Simulation summary

When CeRuAsN (space group P4/nmm) is calculated with r2SCAN+rVV10, the theoretical density is 8.13 g/cc, the E_hull (compound itself excluded from the hull) is -93 meV per atom, the cohesion energy is 5.91 eV atom⁻¹ and the electronic density of states at the Fermi level N(EF) is 0.32 per eV per atom.

When Ag2InAlO4 (space group P-3m1) is calculated with r2SCAN, the ε_elec from r2SCAN is 5.22.

When Ni2AuAl (space group P4/mmm) is calculated with r2SCAN, the incompressibility is 190 GPa.

We ran G0W0 with spin-orbit coupling on Ca6ZrSe8 (space group Fm-3m) and found that its calculated band-gap energy is 3.10 eV.

We ran r2SCAN+U+rVV10 on rutile TiO2 and found that its calculated Eg^dir is 2.38 eV. As measured, TiO2 (P42/mnm) has a smallest direct gap of 3.2 eV (rutile).

We ran r2SCAN+rVV10 on the (001) surface of In2GeSe (space group P21/m) and found that its work function is 3.73 eV.

When the (131) surface of CeRhZn2 (space group Cmcm) is calculated with r2SCAN, the work function is 3.17 eV.

When ReSi2 (space group I4/mmm) is calculated with r2SCAN+rVV10, the average volume per atom is 13.0 Å3/atom. Measurements on it find a volume of 12.58 Å³/atom (diffraction).